Computed values

Compound & Space group & System & measured & Functional & Remark & Volume per atom [Å³ per atom] \\
\hline
MgCuSn & F$\bar{4}$3m, #216 & - & volume 20.09 Å³/atom (diffraction) & PET-OMat-S (machine-learned potential) & - & 20.2 \\
TiHfCN & R3m, #160 & - & - & GGA-PBE & - & 11.0 \\
PbSiGe2 & P-4m2 & - & - & GGA-PBEsol & - & 25.9 \\
Pb3Zr2TiO9 & Pm & -1.6% biaxial strain in the (010) plane & - & MACE-MPA-0 (machine-learned potential) & - & 14.4 \\
Ti2CO2 & I-4m2 & +3% uniaxial strain along [100] & - & GGA-PBEsol & - & 12.6 \\
AgGaTe$_{2}$ & I$\bar{4}$2d, #122 & - & volume 29.51 Å³/atom (diffraction) & GGA-PBEsol & - & 29.8 \\
WC-type MoN & - & - & MoN (P63mc): volume 10.01 Å³/atom (diffraction) & PET-OMAD-S (machine-learned potential) & - & 9.9 \\
PdNb2S3Se3 & Cm & - & - & PBE+D3(BJ) & - & 19.8 \\
InGaSb2 & P3m1 & - & - & PET-OMat-S (machine-learned potential) & - & 33.4 \\
Zr$_{2}$P$_{3}$I$_{3}$ & Pm, #6 & - & - & PBE+D3(BJ) & - & 25.1 \\
In & I4/mmm, #139 & - & volume 26.02 Å³/atom (diffraction) & PET-MAD-S 1.6 (machine-learned potential) & - & 26.0 \\
ZrHfSiO6 & P2221 & P2221 order with 0% unlike pairs & - & MACE-MPA-0 (machine-learned potential) & - & 21.2 \\
Pt$_{5}$PdGe$_{2}$Si & Amm2, #38 & +2.4% biaxial strain parallel to (001) & - & MACE-MPA-0 (machine-learned potential) & - & 15.6 \\
ordered Sc$_{0.25}$Ga$_{0.5}$Al$_{0.25}$N & P$\bar{4}$2m, #111 & -1% biaxial strain parallel to (001) & - & PET-OMAD-S (machine-learned potential) & - & 11.7 \\
Sn & P6$_{3}$/mmc, #194 & - & Sn (I41/amd): volume 27.06 Å³/atom (298 K, diffraction) & LDA & - & 34.2 \\
AgInFe$_{4}$O$_{8}$ & F$\bar{4}$3m, #216 & - & - & GGA-PBEsol & not the ground state & 11.5 \\
CdCoO2 & P-4m2 & - & - & MACE-MPA-0 (machine-learned potential) & - & 14.4 \\
CO$_{2}$ & C2, #5 & - & CO2 (Pa-3): volume 14.82 Å³/atom (150 K, diffraction) & GGA-PBEsol & - & 9.2 \\
Mg$_{2}$GeZnO$_{4}$ & P4/mmm, #123 & - & - & MACE-MPA-0 (machine-learned potential) & - & 11.0 \\
AuCd-type MoPt & - & - & - & GGA-PBEsol & - & 14.9 \\
ordered Pd$_{2}$Ge$_{0.5}$Si$_{0.5}$ & Pmn2$_{1}$, #31 & - & - & GGA-PBEsol & - & 14.4 \\
bcc Cu & - & - & Cu (Fm-3m): volume 11.50 Å³/atom (diffraction) & EAM (force field) & - & 12.2 \\
SbB$_{2}$As$_{3}$ & Cmc2$_{1}$, #36 & at 16 GPa & - & GGA-PBE & - & 16.0 \\
B$_{6}$AlSb$_{7}$ & Cm, #8 & - & - & GGA-PBE & - & 19.9 \\